DFT results

ZrCuSiAs-type LaZnAsO, gap: HSE06, wavelength: 589, thickness: 500 by r²SCAN with independent particles and HSE06's gap -> polarization anisotropy of the absorption onset 0.59 eV, α at λ = 589 nm 0.03 per μm, theoretical maximum solar cell efficiency for a film 500 nm thick 5.9 %, ion-clamped dielectric constant within the independent-particle approximation (IPA) 8.66
Sc4AsTe3 (P63/mmc), (10-10) surface by r2SCAN meta-GGA -> molecular H2O adsorption energy (DFT, r2SCAN) -1.04 eV
PbGeS2 (R3m) by the study of doping limits (r²SCAN+rVV10, against HSE06's band edges) -> p-type Fermi-level pinning energy above the valence-band maximum -0.20 eV, n-type doping limit below the conduction band minimum 0.33 eV
trigonal Bi2 Se1 (P-3m1) by r²SCAN+rVV10 -> cell volume per atom 31.7 Å³/atom
rhombohedral As1 O3 Sc1 (R3c) by r2SCAN meta-GGA -> mass density 4.47 g/cm^3, energy relative to competing phases 251 meV/atom, crystal binding energy relative to isolated atoms 5.39 eV per atom
tetragonal Ca3 N3 Ni4 Si4 (I4/mmm) by r2SCAN meta-GGA -> heat of formation -0.94 eV per atom
orthorhombic B4 Ba4 Ca1 Li1 O28 Si8 (Fmm2) by DFT (PBEsol) -> cell volume per atom 13.3 Å³/atom
Ni2Se (Cmcm) by r²SCAN+rVV10 -> incompressibility 51 GPa
orthorhombic Cu1 In1 S5 Zn3 (C2221) by r2SCAN meta-GGA -> high-frequency dielectric constant ε_∞ (r2SCAN) 6.31
hexagonal GST124 (R-3m) by r²SCAN+rVV10 -> mass density 6.33 g/cm^3, energy relative to competing phases 8 meV/atom, crystal binding energy relative to isolated atoms 2.91 eV per atom [measured: density 6.467 g/cm³ (stable, layered, calculated from lattice parameters)]
orthorhombic Al6 Co1 Ru5 (Cmmm) by r2SCAN meta-GGA -> heat of formation -0.68 eV per atom
monoclinic O32 V1 Y15 (Cm) by HSE06 hybrid DFT -> calculated energy band gap 4.15 eV
YIrO5 (C2/c) by r2SCAN meta-GGA -> calculated energy band gap 0.00 eV
monoclinic C2 O2 Rb1 (C2/m) by r2SCAN meta-GGA -> cell volume per atom 16.4 Å³/atom
tetragonal lead hafnate (PbHfO3) (I4/m) by r2SCAN meta-GGA -> cell volume per atom 17.0 Å³/atom [measured: PbHfO3 (Pbam): volume 14.10 Å³/atom (100 K, diffraction)]
monoclinic Pb6 Se5 (C2/m) by r²SCAN+rVV10 -> net magnetic moment μ 0.00 Bohr magnetons per atom